DFT results

When K5NaSe3 in P-62m, no. 189 (keeping the Rb5NaSe3 lattice) is calculated with HSE06@PBE, the theoretical lowest direct bandgap is 1.819 eV.
We ran GGA-PBE on Sc3YIn2Ga3N9 in P31m and found that its theoretical lowest direct bandgap is 2.054 eV.
We ran PBE+D3(BJ) on MgZn6Se7 in R3m, no. 160 (biaxially strained by +1.6% in the (0001) plane) and found that its theoretical lowest direct bandgap is 1.270 eV.
When ilmenite-type magnesium metastannate is calculated with HSE06 hybrid DFT, the theoretical lowest direct bandgap is 4.615 eV.
We ran GGA-PBEsol on InGaAlP3 in P3m1, no. 156 (+2% (0001) biaxial strain, out-of-plane dimension fixed) and found that its theoretical lowest direct bandgap is 0.906 eV.
When ordered CdSe0.625Te0.375 in P3m1, no. 156 (biaxially strained by -3% in the (0001) plane) is calculated with revPBE (remark: doubtful: the gap is so narrow that the bands may be crossed or inverted), the theoretical lowest direct bandgap is 0.079 eV.
We ran GGA-PBEsol on ordered Sc0.5In0.5N in R-3m, no. 166 (biaxially strained by +1.5% in the (0001) plane) and found that its theoretical lowest direct bandgap is 2.279 eV.
When PbSrF4 in R-3m, no. 166 is calculated with HSE06@PBE, the theoretical lowest direct bandgap is 6.279 eV.
We ran r2SCAN meta-GGA on Mg3CdN2I2 in Cmm2, no. 35 (uniaxial strain ∥ [010]: +0.8%) and found that its theoretical lowest direct bandgap is 1.397 eV.
When Pb2AlTaO6 in Fm-3m, no. 225 (keeping the Ba2AlTaO6 lattice) is calculated with PW91, the theoretical lowest direct bandgap is 2.759 eV.
When an atomically thin sheet of magnesium iodide is calculated with HSE06@PBE, the theoretical lowest direct bandgap is 5.089 eV.
We ran HSE06@PBE on LaAlTa2S8 in C2, no. 5 and found that its theoretical lowest direct bandgap is 1.903 eV.
When CSiO4 in F222, no. 22 is calculated with WC, the theoretical lowest direct bandgap is 6.287 eV.
We ran HSE06@PBE on hexagonal LaCl3 in P63/m (-1.6% biaxial strain in the (0001) plane) and found that its theoretical lowest direct bandgap is 6.798 eV. In experiments on unstrained LaCl3 (P63/m), the band gap is 7.0 eV.
When wurtzite aluminum antimonide in P63mc, no. 186 (biaxially strained by -2.4% in the (0001) plane) is calculated with HSE06@PBE, the theoretical lowest direct bandgap is 1.888 eV. Experiment gives AlSb (F-43m) a smallest direct gap of 2.22 eV (single crystal, 300 K, p-type, electroreflectance).
When ScGe2SbTe5 in P3m1 (-1.5% biaxial strain in the (0001) plane) is calculated with rev-vdW-DF2, the theoretical lowest direct bandgap is 0.427 eV.
When Cd3ZnS3Se in Pm, no. 6 (uniaxial strain ∥ [010]: +1.5%) is calculated with HSE06 hybrid DFT, the theoretical lowest direct bandgap is 2.226 eV.
When rock-salt silver chloride (keeping the NaCl lattice) is calculated with HSE06@PBE, the theoretical lowest direct bandgap is 4.009 eV. When unstrained AgCl (Fm-3m) is measured, the smallest direct gap is 5.15 eV (single crystal, direct transition at zone centre).
We ran HSE06 hybrid DFT on KRbAl2Ge2O8 in P3, no. 143 (biaxially strained by +2% in the (0001) plane) and found that its theoretical lowest direct bandgap is 5.311 eV.
We ran GGA-PBEsol on SrMgTi2O6 in Fm-3m, no. 225 and found that its theoretical lowest direct bandgap is 1.944 eV.
We ran HSE06@PBE on InAl3N4 in Cm (-1% uniaxial strain along [001]) and found that its theoretical lowest direct bandgap is 3.527 eV.
We ran HSE06 hybrid DFT on an atomically thin sheet of MgSnBr6 and found that its theoretical lowest direct bandgap is 3.159 eV.
When Mg2Hg3STe4 in Cm, no. 8 is calculated with HSE06@PBE, the theoretical lowest direct bandgap is 0.910 eV.
When In2GaAl2Sb5 in Cm, no. 8 (biaxially strained by -4.5% in the (001) plane) is calculated with rSCAN, the theoretical lowest direct bandgap is 0.802 eV.